DFT results

Q: What does GGA-PBEsol give for LaAg in Pm-3m?
A: The incompressibility is 58 GPa.
Experiment gives it a bulk modulus of 48.9 GPa (270 K, from measured elastic constants).

Task: estimate the MACE-MPA-0 (machine-learned potential) result for LuScSi2O7 in C2, #5.
Answer: incompressibility 153 GPa

Q: What does GGA-PBE give for ReO3-type WO3?
A: The incompressibility is 244 GPa.
In experiments on WO3 (P21/c), the bulk modulus is 27 GPa.

Q: What does GGA-PBEsol give for SiZrCN in P4/mmm, #123?
A: The incompressibility is 219 GPa.

Task: estimate the SevenNet-l3i5 (machine-learned potential) result for Sr2TiPbO6 in P4/mmm, #123.
Answer: incompressibility 134 GPa

Q: What does GFN1-xTB (tight binding) give for V4NbN5 in R-3m, #166?
A: The incompressibility is 188 GPa.

Task: estimate the SevenNet-0 (machine-learned potential) result for CaTi2SnO6 in Fm-3m.
Answer: incompressibility 174 GPa

Q: What does PET-MAD-S 1.6 (machine-learned potential) give for TiSi2C3 in P6_3mc, #186?
A: The incompressibility is 190 GPa.

Q: What does PET-OMat-S (machine-learned potential) give for Cu5NiSn2 in Pm, #6?
A: The incompressibility is 116 GPa.

Task: estimate the SevenNet-l3i5 (machine-learned potential) result for ZrHf3O8 in Cm, #8.
Answer: incompressibility 182 GPa

Q: What does EAM (force field) give for Fe8Co7Pt in P4/mmm, #123?
A: The incompressibility is 198 GPa.

Task: estimate the CHGNet 0.3.0 (machine-learned potential) result for Pb3Sn3WO12 in R3, #146.
Answer: incompressibility 93 GPa